First-principles data

Formula; Symmetry; Case; Theory; Remark; Result; experiment
AlB₄N₅; R3m; biaxial ε∥ = -0.5%, (0001) plane; HSE06; -; theoretical VBM–CBM gap 4.14 eV; -
MgZr3; I4/mmm; -; PBEsol; -; volume 21.6 Å³/atom; -
Cu₂AgPd₃; P3̄m1; [112̄0], [0001] shear strain component = +1.2%; EAM (force field); without LO-TO splitting; maximum zone-center phonon frequency (no LO-TO splitting) 235 cm⁻¹; -
CuPSe; Pmn2₁; -; r2SCAN+rVV10; -; volume 17.4 Å³/atom; -
Al₇Ag; Fmmm; -; EAM (force field); -; volume 16.7 Å³/atom; -
TiZnN₂; I4̄2d; -; r2SCAN; doubtful: two programs disagree under PBEsol; κL perpendicular to c at 300 K 26.27 W m-1 K-1; -
Nb3Rh; Pm-3n; -; r2SCAN-L; -; volume 17.2 Å³/atom; volume 16.73 Å³/atom (diffraction)
IrAg₂Sc₃; P3̄m1; -; PET-OMAD-S (machine-learned potential); -; volume 18.0 Å³/atom; -
ZnPbSSe; P6₃mc; at p = 2 GPa; rVV10; -; volume 25.3 Å³/atom; -
AlCo₂Si; Fm3̄m; biaxial ε∥ = -0.8%, (110) plane; vdW-DF2; -; softest optical mode frequency at q = 0 (negative if unstable) 207.1 cm⁻¹; -
Sn3Si2Ge; Imm2; -0.5% biaxial strain in the (001) plane; HSE06; -; "theoretical minimum direct energy gap 0.935 eV; elastic strain energy 0.527 meV atom⁻¹; average in-plane normal stress (+ tensile, − compressive) -0.591 GPa"; -
MgAgAl; Cmcm; -; PET-OMAD-S (machine-learned potential); -; "Hill shear modulus 35.86 GPa; E_VRH 91.87 GPa; polycrystalline Poisson's ratio ν (Hill average) 0.281; longitudinal acoustic velocity (polycrystalline average) 4.938 km/s; polycrystalline transverse sound velocity 2.725 km/s; Debye characteristic temperature from elastic data 343.4 K"; -
Ir5Pt3; P4/mmm; at 7.5 GPa; PBEsol; without LO-TO splitting; maximum zone-center phonon frequency (no LO-TO splitting) 211 cm⁻¹; -
LuPd2Sn; Fm-3m; +2.25% shear strain between [001] and [110]; LDA; -; "electronic density of states near the Fermi level (within about 0.2 eV) 0.434 states/eV per atom; average Fermi velocity 5.583 10⁵ m/s; elastic strain energy 1.284 meV atom⁻¹; τ 1.037 GPa"; -
Nb₄C₂PS; P6̄m2; -; PBEsol; doubtful: two programs disagree under PBEsol; enthalpy of formation -0.92 eV atom⁻¹; -
GaCuAg₂F₆; C2/m; -; HSE06; "doubtful: it relaxed to a cell whose proportions differ from the given one's by over 8%; without LO-TO splitting"; maximum zone-center phonon frequency (no LO-TO splitting) 578 cm⁻¹; -
Ru3Rh; Pm-3m; -; r2SCAN; -; bulk elastic modulus 324 GPa; -
D022 VAl3; I4/mmm; +1% biaxial strain in the (110) plane; HSE06; -; "electronic density of states near the Fermi level (within about 0.2 eV) 0.143 states/eV per atom; elastic strain energy 2.992 meV atom⁻¹; average in-plane normal stress (+ tensile, − compressive) 3.272 GPa"; -
ZrTi₂S₄Se₂; P3m1; -; rVV10; -; "electronic density of states near the Fermi level (within about 0.2 eV) 0.216 states/eV per atom; Hill shear modulus 24.14 GPa; E_VRH 60.04 GPa; elastic stiffness coefficient c11 119.3 GPa; elastic stiffness coefficient c12 27.23 GPa; elastic stiffness coefficient c13 13.61 GPa"; -
MnP-type WP; -; biaxial ε∥ = +4.5%, (001) plane; HSE06; without LO-TO splitting; maximum zone-center phonon frequency (no LO-TO splitting) 416 cm⁻¹; -
BaSr3Sn4O12; P4/mmm; -; r2SCAN; -; "density 6.533 g/cm³; avg. NN distance rNN 2.202 angstrom; cell length a 4.078 angstrom; c-axis lattice parameter 16.31 angstrom; mean bond length between the Sn site and its 6 nearest neighbours 2.039 angstrom"; -
Sb2Se3; P21/m; -; PET-OMAD-S (machine-learned potential); -; softest optical mode frequency at q = 0 (negative if unstable) 43.20 cm⁻¹; -
TlCaO₆Cl; P312; -; GAM; doubtful; "mean clamped-ion dielectric constant 4.375; directionally averaged long-wavelength refractive index 2.092"; -
FeKO₃; R3; -; MACE-MPA-0+D3(BJ) (machine-learned potential); without LO-TO splitting; maximum zone-center phonon frequency (no LO-TO splitting) 478 cm⁻¹; -